When silicon carbide [Cm] is calculated with PET-OMat-S (machine-learned potential), the volume is 11 Å³ per atom. Experiment gives SiC (51-layer polytype, R3m) a volume of 10.34 Å³/atom (diffraction).
When dhcp cobalt is calculated with GGA-PBE, the density of states within about 0.2 eV of the Fermi level is 0.913 states/eV per atom, the mean Fermi velocity is 3.217 10⁵ m/s, the spin polarisation near the Fermi level is -65.93 % and the largest spin moment on one atom is 1.724 μB. In experiments on Co (phase not stated), the ordered moment is 1.71 μB (for Co, spin moment, 3d plus 4s, neutron diffraction).
When TiMoN [C2/c] is calculated with GGA-PBE, the density of states within about 0.4 eV of the Fermi level is 0.576 states/eV per atom.
When δ-Ni2Al3 [P-3m1] is calculated with GGA-PBE (remark: without LO-TO splitting), the top optical phonon is 367 cm⁻¹.
We ran LDA (VWN) on ordered Hf₀.₅Zr₀.₅S₂ [P3̄m1] (ε_[11̄00] = -1.6%, uniaxial) and found that its mean electron mass is 0.48 electron masses.
When ordered HgS₀.₅Te₀.₅ [P3m1] is calculated with PET-MAD-S 1.6 (machine-learned potential), the elastic constant C44 is 11.09 GPa, the Poisson's ratio (Hill average) is 0.359, the longitudinal speed of sound in a polycrystal is 2.837 km/s, the transverse speed of sound in a polycrystal is 1.330 km/s and the elastic Debye temperature is 142.3 K.
When molybdenum titanium silicide (MoTiSi₂) [R3̄m] is calculated with GGA-PBEsol, the density of states within about 0.2 eV of the Fermi level is 0.617 states/eV per atom and the mean Fermi velocity is 3.427 10⁵ m/s.
When aluminum gallium nitride (AlGa₂N₃) [Imm2] is calculated with MACE-MPA-0+D3(BJ) (machine-learned potential), the volume is 11 Å³ per atom.
When zirconium bismuth nitride (Zr₃BiN) [Cmcm] is calculated with PET-OMat-S (machine-learned potential) (remark: without LO-TO splitting), the top optical phonon is 515 cm⁻¹.
We ran r²SCAN on magnesium cadmium zinc sulfide (MgCd₄ZnS₆) [P3m1] (-2.4% isotropic strain within the (101̄0) plane) and found that its mean electron mass is 0.19 electron masses.
We ran GGA-PBEsol on barium lanthanum niobium oxide (Ba₂LaNbO₆) [C2/m] (-1% isotropic strain within the (001) plane) and found that its energy relative to the unstrained cell is 1.842 meV/atom and its mean in-plane stress, positive in tension is -1.746 GPa.
We ran GGA-PBEsol on silver lithium oxide (AgLi₇O₄) [R3̄m] and found that its elastic constant C44 is 5.53 GPa.
When ordered Ba₀.₅Sr₀.₅ZrO₃ [Imm2] (ε_[001] = +1.2%, uniaxial) is calculated with r²SCAN, the volume is 15 Å³ per atom.
When Mn6AuInC2 [P4/mmm] is calculated with MACE-MPA-0 (machine-learned potential), the energy of formation is -0.1 eV per atom.
When CaSrHf2O6 [Amm2] is calculated with r²SCAN, the energy of formation is -3.7 eV per atom.
We ran GGA-PBEsol on a sheet of ZrTiSe4 (+2% biaxial strain in its plane) (remark: doubtful: the k-mesh, or the interpolation on it, may be too coarse) and found that its work function is 5.3 eV.